DFT results

1. V2Ir (I4/mmm, tetragonal): rMS-RPBEl atomic volume 13.4 Å3/atom
2. Y3Li4Ge4 (Immm): PET-OMat-S (machine-learned potential) atomic volume 18.9 Å3/atom
3. ordered SrHf0.5Ti0.5O3 (P4/mmm, tetragonal): MACE-MPA-0 (machine-learned potential) atomic volume 13.3 Å3/atom
4. Al5PAs3Sb (C2), C2 order with 50% unlike pairs: r²SCAN atomic volume 23.6 Å3/atom
5. tetragonal indium(II) telluride, +1.6% uniaxial strain along [001]: r²SCAN atomic volume 33.6 Å3/atom [experiment: unstrained InTe (Fm-3m): volume 29.22 Å³/atom (diffraction)]
6. In2TaPO8 (Cmmm, orthorhombic), at 6 GPa: PBEsol atomic volume 10.8 Å3/atom
7. Ca3SiO (Pm-3m, cubic): r²SCAN atomic volume 20.9 Å3/atom [experiment: Ca3SiO (Pnma): volume 20.98 Å³/atom (diffraction)]
8. PbHgZnTe3 (I4mm, tetragonal), at 3 GPa: r²SCAN atomic volume 27.5 Å3/atom
9. Au4Zn4Ge (I4/mmm, tetragonal): HSE12s atomic volume 16.5 Å3/atom
10. Zr3O (R-3c, rhombohedral), +2% biaxial strain in the (11-20) plane: SevenNet-0 (machine-learned potential) atomic volume 18.6 Å3/atom [experiment: unstrained Zr3O (R-3c): volume 17.83 Å³/atom (diffraction)]
11. dicalcium manganate (I4/mmm, tetragonal): r²SCAN (remark: not the ground state) atomic volume 11.5 Å3/atom
12. Ti6Co5Ir (Immm, orthorhombic), -2% uniaxial strain along [010]: r²SCAN atomic volume 13.5 Å3/atom
13. Ag2TiTe3 (Cmc21, orthorhombic): SevenNet-0 (machine-learned potential) atomic volume 32.6 Å3/atom
14. lithium metaarsenite (P4/nmm, tetragonal): rev-vdW-DF2 atomic volume 11.1 Å3/atom
15. Cd4SnSe2Te3 (R-3m, rhombohedral): r²SCAN atomic volume 26.9 Å3/atom
16. TiRuNi3Ga3 (Amm2, orthorhombic): r²SCAN atomic volume 12.7 Å3/atom
17. AuCu4In (Cmmm, orthorhombic): PET-OMat-S (machine-learned potential) atomic volume 14.4 Å3/atom
18. WAlO4 (Cmmm, orthorhombic): PET-MAD-S 1.6 (machine-learned potential) atomic volume 9.9 Å3/atom [experiment: WAlO4 (C2/m): volume 9.78 Å³/atom (diffraction)]
19. ScCu7O12 (Im-3, cubic), +3% biaxial strain in the (110) plane: PBEsol atomic volume 9.6 Å3/atom
20. TiCrAl6 (P4/mmm, tetragonal): PBEsol atomic volume 14.8 Å3/atom
21. Hf5C4O (R-3m): PBEsol atomic volume 12.2 Å3/atom
22. CaScAgTe3 (Cmcm, orthorhombic): r²SCAN atomic volume 28.2 Å3/atom
23. beta-diuranium trinitride: PET-OMat-S (machine-learned potential) atomic volume 13.6 Å3/atom [experiment: volume 13.82 Å³/atom (diffraction)]
24. stannite-type Cu2HgSiTe4, at 2 GPa: r²SCAN atomic volume 27.1 Å3/atom